[LDA] CuO [P4₂/mnm]: volume = 11 Å³ per atom [expt.: CuO (C2/c): volume = 10.13 Å³/atom (diffraction)]
[SevenNet-0 (machine-learned potential)] W [Fm-3m]: volume = 17 Å³ per atom [expt.: W (Im-3m): volume = 15.85 Å³/atom (298 K, diffraction)]
[r2SCAN] TaW4Nb3 [Cmmm]: volume = 17 Å³ per atom
[PBE] HfNbTi2O8 [Pmmm], -2% biaxial strain in the (100) plane: volume = 11 Å³ per atom
[r2SCAN] In₄Al₂P₃Sb₃ [Cm], +1.2% [100] uniaxial strain: volume = 28 Å³ per atom
[PBEsol] Ce₂SbO₂ [I4/mmm]: volume = 19 Å³ per atom [expt.: volume = 22.05 Å³/atom (diffraction)]
[PBE] ZnSiN₂ [P3m1]: volume = 11 Å³ per atom
[PET-OMAD-S (machine-learned potential)] MoSiC2 [P-4m2], +1% biaxial strain in the (001) plane: volume = 12 Å³ per atom
[LDA] CuPt-ordered InGaSb₂ [R3m], (0001)-plane biaxial strain: +2%: volume = 32 Å³ per atom
[PET-OMat-S+D3(BJ) (machine-learned potential)] B1 AlN: volume = 8 Å³ per atom [expt.: AlN (P63mc): volume = 10.43 Å³/atom (diffraction)]
[EAM (force field)] Fe2PtPd [Pmmm]: volume = 13 Å³ per atom
[WC] Li₃Ag [Fm3̄m]: volume = 16 Å³ per atom
[SCAN] PtNiGeSi [Pm], at 15 GPa: volume = 13 Å³ per atom
[PBE+U] NaCuVO₄ [P4₃22]: volume = 11 Å³ per atom
[CHGNet 0.3.0+D3(BJ) (machine-learned potential)] Rb₂LiMoF₆ [Fm3̄m]: volume = 15 Å³ per atom
[r2SCAN] TaSiC2 [P63mc]: volume = 12 Å³ per atom
[PBE] ScGaAl₂O₆ [R3]: volume = 10 Å³ per atom
[PBE] CdZnO2 [P3m1]: volume = 15 Å³ per atom
[PBE+D3(BJ)] AlB₂P₃ [P3m1]: volume = 15 Å³ per atom
[PBEsol] Ti₃GeO₈ [Pm], +1% [010] uniaxial strain: volume = 16 Å³ per atom
[PBE] C54 TiSi2 [Fddd], -3% biaxial strain in the (010) plane: volume = 13 Å³ per atom [expt.: unstrained TiSi2 (Fddd): volume = 14.14 Å³/atom (diffraction)]
[SevenNet-0 (machine-learned potential)] BaSr₂Ti₃O₉ [P3̄m1], (112̄0)-plane biaxial strain: +1%: volume = 13 Å³ per atom
[LDA] SbAlPAs [P3m1]: volume = 26 Å³ per atom
[MACE-MPA-0 (machine-learned potential)] Mn₃AuZn₂ [Cmmm], -0.8% [001] uniaxial strain: volume = 15 Å³ per atom